First-principles data

crystal; symmetry; case; method; remark; result; experimental value
intermetallic ZrRh6Au2; #71; -; PBEsol; -; energy of formation -0.20 eV/atom; -
TaNbPd4; Cmmm; -; MACE-MPA-0 (machine-learned potential); without LO-TO splitting; top optical phonon 203 cm-1; -
SnSbO4; #119; -; optB88-vdW; -; volume 15.6 Å³/atom; -
calcium titanium oxide Ca3Ti2O7; #36; pressurized to 20 GPa; PBEsol; -; volume 10.6 Å³/atom; -
C2N2O3; Pnma; -; DD-RSH-CAM; -; theoretical band gap 7.21 eV; -
2H-WTe2; P63/mmc; at 2 GPa; LAK; -; "onset of strong absorption (10 per μm) 1.538 eV; reflectance at 589 nm 41.15 %; refractive index at 589 nm 4.304; extinction coefficient at 589 nm 1.058; refractive index at 193 nm 1.567; extinction coefficient at 193 nm 2.358"; -
Mo10B4AsP; #97; +1% [100] uniaxial strain; r2SCAN+D3(BJ); -; volume 12.5 Å³/atom; -
calcium cobalt platinum nitride Ca2CoPtN; #123; -; r2SCAN; -; "density of states within about 0.2 eV of the Fermi level 0.392 states/eV per atom; shear modulus (Hill average) 49.93 GPa; Young's modulus (Hill average) 128.0 GPa; elastic constant C11 154.8 GPa; elastic constant C12 38.07 GPa; elastic constant C13 50.30 GPa"; -
V2RhNi; P4/mmm; -; HSE06; -; theoretical band gap 0.00 eV; -
NbV5; P-3m1; +2% uniaxial strain along [0001]; PBEsol; -; volume 13.8 Å³/atom; -
strontium titanium oxide SrTiO3; #99; with the lattice vectors of BaTiO3; PBEsol; -; theoretical band gap 1.87 eV; unstrained SrTiO3 (perovskite, Pm-3m): band gap = 3.27 eV
MnFeAu4Ga2; P4/mmm; on the lattice of MnFePt4Ga2; LDA; -; net moment 0.73 μB/atom; -
hafnium nitride HfN; #189; (0001) plane strained biaxially by -1.5%; r2SCAN; doubtful: the average over energy may be far from the value at the Fermi level itself, and can even change the other way; density of states within about 0.2 eV of the Fermi level 0.478 states/eV per atom; -
ordered Na0.5Li0.5SnCl3; #146; -; vdW-DF2; -; energy of formation -1.62 eV/atom; -
intermetallic TiW6Al; #123; -; MACE-MPA-0 (machine-learned potential); without LO-TO splitting; top optical phonon 307 cm-1; -
ordered Mg3PdAl0.5Ga0.5; #25; -0.5% [010] uniaxial strain; SevenNet-0 (machine-learned potential); doubtful: it relaxed to a cell whose proportions differ from the given one's by over 8%; volume 19.5 Å³/atom; -
Pb5HgSe3Te3; #156; -; HSE06; -; energy of formation -0.43 eV/atom; -
AgCu5P; P4/mmm; -; revTPSS; -; density of states within about 0.2 eV of the Fermi level 0.335 states/eV per atom; -
LiAgSn2Te2F2; #115; -; PBEsol; -; mean electron mass 0.23 m_e; -
FeCoPtNi; Pmmm; +1% biaxial strain in the (001) plane, other dimensions held; EAM (force field); -; "energy relative to the unstrained cell 2.721 meV/atom; mean in-plane stress, positive in tension 3.633 GPa"; -
niobium vanadium boride NbVB6; #8; -; MACE-MPA-0 (machine-learned potential); -; "shear modulus (Hill average) 182.8 GPa; Young's modulus (Hill average) 448.0 GPa; Poisson's ratio (Hill average) 0.225; longitudinal speed of sound in a polycrystal 10.10 km/s; transverse speed of sound in a polycrystal 6.016 km/s; elastic Debye temperature 968.7 K"; -
intermetallic Sr4Mg5La; #123; -; HSE06; -; energy of formation -0.06 eV/atom; -
thallium gallium aluminum oxide TlGaAl3O8; #8; -; MACE-MPA-0 (machine-learned potential); -; volume 10.8 Å³/atom; -
indium gallium aluminum phosphide InGa2Al3P6; #156; -; WC; -; "elastic constant C13 42.60 GPa; elastic constant C33 172.2 GPa; elastic constant C44 34.78 GPa; Poisson's ratio (Hill average) 0.279; Vickers hardness (empirical estimate) 6.508 GPa; longitudinal speed of sound in a polycrystal 6.443 km/s"; -